[DFT-PBEsol] TaNb4VN6 (space group P-6): volume = 10.9 Å3/atom
[DFT-PBE] tetragonal terbium yttrium cobalt silicide (TbY3Co4Si4) (space group P4mm): volume = 17.5 Å3/atom
[r2SCAN+SOC] fluorite TiO2 (space group Fm-3m): volume = 9.2 Å3/atom; vs measured: TiO2 (P42/mnm): volume 10.40 Å³/atom (diffraction)
[PBE+D3(BJ)] orthorhombic gold aluminum selenide (AuAlSe2) (space group Pmn21), +1.2% uniaxial deformation along [100]: volume = 23.3 Å3/atom
[r2SCAN+rVV10] hcp Cu (space group P63/mmc), +1.6% biaxial strain in the (0001) plane: volume = 11.6 Å3/atom; vs measured: unstrained Cu (Fm-3m): volume 11.60 Å³/atom (diffraction)
[SevenNet-l3i5+D3(BJ) (machine-learned potential)] rhombohedral ordered W0.5Mo0.5S2 (space group R3m), +2% uniaxial deformation along [11-20]: volume = 17.5 Å3/atom
[DFT-r2SCAN] tetragonal calcium cadmium oxide (CaCdO2) (space group P4/mmm): volume = 14.3 Å3/atom
[SevenNet-0 (machine-learned potential)] tetragonal barium tantalum tin oxide (Ba2TaSnO6) (space group P4/mmm): volume = 14.7 Å3/atom
[revPBE+D3(BJ)] tetragonal calcium thallium silicide (CaTl2Si2) (space group P4mm), -1% biaxial strain parallel to (110): volume = 28.2 Å3/atom
[rev-vdW-DF2] tetragonal tantalum vanadium selenide (TaVSe5) (space group I4mm), at 4 gigapascals: volume = 32.8 Å3/atom
[PET-MAD-S 1.6 (machine-learned potential)] fluorite-type NiSi2: volume = 12.9 Å3/atom; vs measured: volume 13.17 Å³/atom (diffraction)
[PBE+U] Ag5MnF8 (space group P-1): volume = 16.5 Å3/atom